First-principles data

We ran r²SCAN+D4 on Sr$_4$As$_2$ClBr (space group P2/m) and found that its mean electronic relative permittivity is 5.050 and its long-wavelength refractive index (mean over directions) is 2.247. We ran r²SCAN on La$_2$Au (space group Immm) and found that its density is 8.062 g/cm³, its mean distance to the nearest neighbour is 3.091 Å, its lattice constant a is 4.780 Å, its lattice constant b is 5.638 Å, its lattice constant c is 7.258 Å and its mean distance from the Au site to its 6 nearest neighbours is 3.153 Å. We ran r²SCAN on Ga$_4$P$_3$As (space group P3m1) (+0.5% biaxial strain in the (11-20) plane) and found that its lowest optical phonon at the zone centre (negative if imaginary) is 59.45 cm⁻¹, its mean electronic relative permittivity is 9.636 and its long-wavelength refractive index (mean over directions) is 3.104. We ran HSE on YLuNb$_2$O$_8$ (space group Cm) and found that its theoretical band gap is 4.96 eV. When SrCa3Hg8 (space group Cm) is calculated with PET-OMAD-S (machine-learned potential), the transverse speed of sound in a polycrystal is 1.308 km/s and the elastic Debye temperature is 149.0 K. When WGeSi (space group Cmmm) is calculated with GGA-PBEsol, the density of states within about 0.2 eV of the Fermi level is 0.178 states/eV per atom, the shear modulus (Hill average) is 174.7 GPa, the Young's modulus (Hill average) is 411.1 GPa, the Drude plasma energy (mean over directions) is 2.831 eV, the resistivity times mean free path, ρλ (mean over directions) is 42.37 10⁻¹⁶ Ω m² and the Poisson's ratio (Hill average) is 0.176. When MgZnSSe (space group P63mc) is calculated with GGA-PBEsol, the lowest optical phonon at the zone centre (negative if imaginary) is 38.02 cm⁻¹, the mean lattice thermal conductivity at 300 K is 12.33 W/(m K), the lattice thermal conductivity across the c axis at 300 K is 14.15 W/(m K), the lattice thermal conductivity along the c axis at 300 K is 8.692 W/(m K) and the mean lattice thermal conductivity at 300 K with a single isotope of each element is 12.83 W/(m K). We ran r²SCAN on Mg$_4$HgSe$_2$Te$_3$ (space group Imm2) and found that its mean electron mass is 0.18 electron masses. We ran DFT-LDA on MgZnSi (space group P-62m) and found that its energy of formation is -0.02 eV per atom. We ran SOGGA on Sb3As (space group R-3m) (remark: doubtful: it relaxed to a cell whose proportions differ from the given one's by over 8%) and found that its volume is 27.3 Å³ per atom. When PdAgNiSn$_2$ (space group P3m1) is calculated with GGA-PBEsol, the volume is 18.0 Å³ per atom. When defect zinc blende Si$_3$P$_4$ is calculated with evGW0@r²SCAN, the theoretical band gap is 1.08 eV. We ran LMBJ on RbAgGaF$_5$ (space group Pmmm) and found that its mean electron mass is 0.83 electron masses. We ran rev-vdW-DF2 on Li$_4$NCl (space group R$\bar{3}$m) (-1% biaxial strain in the (0001) plane) (remark: doubtful) and found that its hole mass (harmonic mean over directions) is 0.981 m_e. We ran HSE on B$_2$AsN (space group P$\bar{4}$m2) (+1.5% biaxial strain in the (001) plane) and found that its strain normal to the (001) plane is -0.674 %. We ran GGA-PBEsol on Nb$_2$Pd$_3$ (space group Immm) (-3% uniaxial strain along [010]) (remark: without LO-TO splitting) and found that its top optical phonon is 218 cm⁻¹. When CdZn$_5$S$_4$Te$_2$ (space group P3m1) is calculated with r²SCAN, the volume is 23.4 Å³ per atom. When KRbCa$_2$AsSb (space group P4mm) is calculated with r²SCAN+D4 (remark: without LO-TO splitting), the top optical phonon is 215 cm⁻¹. We ran HSE06+BSE on M'-LuTaO4 (space group P2/c) (+2.4% biaxial strain in the (100) plane) (remark: doubtful) and found that its binding energy of the lowest direct exciton is 1.024 eV, its energy of the lowest bright exciton is 5.107 eV and its refractive index at 589 nm with excitons is 2.183. When Na$_2$MgZnSTe$_2$ (space group Cm) is calculated with GGA-PBEsol, the energy of formation is -0.85 eV per atom. When InSe (space group C2/m) is calculated with r²SCAN+D3(BJ), the theoretical band gap is 1.10 eV. Experiment gives InSe (phase not stated) a band gap of 1.2 eV (approximate). When iron monoaluminide (space group Imma) (+3% biaxial strain in the (001) plane) is calculated with r²SCAN+rVV10, the density of states within about 0.2 eV of the Fermi level is 0.524 states/eV per atom, the mean Fermi velocity is 4.157 10⁵ m/s, the spin polarisation near the Fermi level is -51.80 %, the largest spin moment on one atom is 2.498 μB, the energy relative to the unstrained cell is 19.25 meV/atom and the mean in-plane stress, positive in tension is 7.675 GPa. In experiments on unstrained FeAl (Pm-3m), the ordered moment is 0 μB (for Fe). When BaSrAl$_4$S$_4$Se$_4$ (space group C222) (at 2 GPa) is calculated with r²SCAN, the volume is 25.2 Å³ per atom. We ran B3LYP on TeO2 (space group Pmc21) and found that its theoretical band gap is 5.01 eV. In experiments on TeO2 (α, P41212), the optical gap is 3.75 eV.